Simulation summary

| Compound | Symmetry | System | measured | Theory | Remark | Volume [Å³ per atom] |
|---|---|---|---|---|---|---|
| InGaS2 | P63mc | - | - | LDA | - | 23 |
| α2-Ti₃Ga | - | +0.75% uniaxial strain parallel to [112̄0] | unstrained Ti3Ga (P63/mmc): volume = 16.54 Å³/atom (diffraction) | PBEsol | - | 16 |
| scandium aluminate | R3c | -1.5% equibiaxial strain in (0001) | unstrained ScAlO3 (Pnma): volume = 9.30 Å³/atom (283 K, diffraction) | SevenNet-0 (machine-learned potential) | - | 10 |
| NaCl-type lanthanum arsenide | - | - | volume = 29.09 Å³/atom (diffraction) | PBE | - | 30 |
| Ni₃Al₄ | C2/m | -1% uniaxial strain parallel to [010] | - | LDA | - | 13 |
| YSc2In2N5 | Cm | - | - | SevenNet-0 (machine-learned potential) | - | 13 |
| TiTaSi4 | F222 | -2.4% uniaxial strain along [100] | - | MACE-MPA-0 (machine-learned potential) | - | 14 |
| Ti₂Zn₃Sb₄ | P4̄3m | at a pressure of 1 GPa | - | PBEsol | - | 25 |
| alpha-GeSe | Pnma | +1.5% uniaxial strain along [001] | unstrained GeSe (Pnma): volume = 22.91 Å³/atom (diffraction) | LDA | doubtful: it relaxed to a cell whose proportions differ from the given one's by over 8% | 21 |
| NiCu₇ | Fm3̄m | - | - | EAM (force field) | - | 12 |
| Cu₂ZnSnO₄ | P4mm | at a pressure of 6 GPa | - | r2SCAN+D3(BJ) | doubtful: the cell's symmetry or starting geometry may have kept it from a lower structure | 12 |
| WTaSb₂ | P6̄m2 | - | - | rSCAN | - | 20 |
| Hf₂Ti₃O₁₀ | R3̄m | at a pressure of 15 GPa | - | SevenNet-l3i5+D3(BJ) (machine-learned potential) | - | 9 |
| hexagonal nickel(II) selenide | P6₃/mmc | +2% equibiaxial strain in (112̄0) | unstrained NiSe (P63/mmc): volume = 15.55 Å³/atom (diffraction) | LDA | - | 15 |
| cubic perovskite SrVO₃ | - | - | volume = 11.33 Å³/atom (diffraction) | PBEsol | - | 11 |
| InNbO4 | Cmmm | - | InNbO4 (P2/c): volume = 11.96 Å³/atom (diffraction) | LDA | - | 12 |